DFT results

[WC] tetragonal hafnia, neutral O vacancy, under +3% of biaxial strain in the (001) plane, 24-atom cell: computed widest gap near the Fermi level = 2.490 eV, computed gap between filled and empty levels = 1.218 eV [experiment: undoped HfO2 (P21/c): band gap = 5.9 eV]
[DFT (PBE)] CrB-type nickel monoboride, neutral Ni vacancy, 24-atom cell, B-rich: formation energy = 1.2 eV
[DFT (PBE)] PdRuSi4(11-20) surface (R-3m), 6.1 Å film: density of states within about 0.2 eV of the Fermi level = 0.450 states/eV per atom
[DFT (PBEsol)] ordered InSe0.5S0.5(100) surface (Pmn21), 8.1 Å film: ionization potential = 5.4 eV
[DFT (PBE)] Hf2S (P63/mmc), neutral N interstitial, 24-atom cell, Hf-rich: formation energy = -3.4 eV
[HSE06@PBE] TlSe-type thallium indium disulfide(100) surface (I4/mcm), 11.6 Å film: computed smallest direct gap = 1.670 eV [experiment: bulk TlInS2 (monoclinic layered, C2/c): smallest direct gap = 2.28 eV (300 K, optical measurements)]
[DFT (PBE)] chalcopyrite copper gallium diselenide(110) surface, 6.0 Å film: ionization potential = 5.3 eV
[DFT (PBE)] platinum digermanide (PtGe2) (Pnnm), (010) surface plane, 6.2 Å film: work function = 4.7 eV
[MACE-MPA-0+D3(BJ) (machine-learned potential)] ClCsITl(110) surface (P4mm), 10.2 Å film: surface energy = 0.2 J/m2
[DFT (PBEsol)] BaHfO6SrTi (Pmm2): shear modulus (Hill average) = 91.09 GPa, Young's modulus (Hill average) = 227.8 GPa, highest zone-centre vibration of the computed cell = 788.4 cm⁻¹, Poisson's ratio (Hill average) = 0.251, longitudinal speed of sound in a polycrystal = 6.315 km/s, transverse speed of sound in a polycrystal = 3.642 km/s
[HSE06 hybrid DFT] Mo2S7SeW2 (Cm), neutral S vacancy (site 4 of 7), 24-atom cell: computed widest gap near the Fermi level = 1.060 eV, computed gap between filled and empty levels = 1.060 eV
[SevenNet-l3i5 (machine-learned potential)] Al3AsP2(11-20) surface (P3m1), 5.9 Å film: surface energy = 0.9 J/m2
[MACE-MPA-0 (machine-learned potential)] Co2Ni2Pd(110) surface (I4mm), 7.1 Å film: surface energy = 2.0 J/m2
[DFT (PBEsol)] GeSi3O8 (Cmmm), Ag substituting for Si (site 1 of 2), 1 in 12: lattice constant a = 6.038 Å, lattice constant b = 6.116 Å, lattice constant c = 5.517 Å, mean distance from the doped site to its 6 nearest neighbours = 1.987 Å, change in volume per atom = 3.036 %
[PET-OMat-S (machine-learned potential)] Al5Ni(001) surface (P2/m), 13.1 Å film (remark: doubtful: the cells may differ in a second way, such as a distortion that only some of them made, so their differences needn't come from the stated change): surface energy = 0.7 J/m2
[rev-vdW-DF2] Ge4SSe3 (Pmc21): formation energy = -0.3 eV/atom
[DFT-LDA] CuO2Sn (P4mm), nanosheet, 2 layers (remark: doubtful): cleavage energy = 0.5 J/m2
[DFT (PBE)] MnP-type NiSi (Pnma), (100) surface, 5.2 Å film: surface energy = 2.1 J/m2
[HSE06+D3(BJ)] ordered AlP0.2As0.8 (Imm2): computed band gap = 2.1 eV
[DFT (PBE)] Hf2GeSiO8 (I-4): electron effective mass = 1.21 m_e
[PW91] calcium diantimonide (CaSb2) (P21/m), neutral Sb vacancy (8-fold site), 24-atom cell, Sb-rich (remark: doubtful: it includes the strain energy of another functional's geometry): formation energy = 0.7 eV
[optB88-vdW] S5TaV (Pmm2): density of states within about 0.2 eV of the Fermi level = 0.295 states/eV per atom
[PBE+D3] CO4Si(110) surface (C2221), 4.5 Å film (remark: doubtful: it includes the strain energy of another functional's geometry): surface energy = 0.6 J/m2
[DFT-LDA] GeMg4N8Si2Sn (P1), neutral Si vacancy (site 1 of 2), 32-atom cell: net spin moment of the cell = 2 μB, largest spin moment on one atom = 0.656 μB
[DFT (PBE)] GeNiSiZr (Pm), Sb incorporated on the Si sublattice (4-fold site), 12.5% Sb: density of states within about 0.4 eV of the Fermi level = 0.524 states/eV per atom
[DFT (PBE)] GaAl5PAs5 (Pm), neutral F interstitial, 24-atom cell, from the pure elements: formation energy = -2.2 eV
[DFT-LDA] ScGa3O6 (R3): electron effective mass = 0.32 m_e
[DFT (PBEsol)] GaN2OP(010) surface (Cm), 8.8 Å film: mean distance to the nearest neighbour = 1.636 Å, distance between the film's outermost nuclei = 9.107 Å, shortest distance between two atoms = 1.531 Å
[DFT (PBE)] indium(I) iodide (InI) (Cmcm), (001) surface plane, 11.7 Å film: surface energy = 0.1 J/m2
[r²SCAN+D3(BJ)] SnSSe (Cm), sheet, 2 layers (remark: doubtful): electron affinity = 5.2 eV
[MACE-MPA-0 (machine-learned potential)] sudburyite (palladium antimonide) (P63/mmc), (10-10) surface plane, 10.7 Å film: surface energy = 0.6 J/m2
[r2SCAN meta-GGA] ferroelectric PS3Sn, neutral Sn vacancy (9-fold site), 40-atom cell: mean outward shift of the defect site's first shell of neighbours = 0.044 Å, largest shift of a host atom = 1.036 Å